First-principles data

- tetragonal Ba3In2O6 (I4/mmm, no. 139): MACE-MPA-0 (machine-learned potential) atomic volume 18.1 Å³/atom; vs experimental value: volume = 17.29 Å³/atom (diffraction)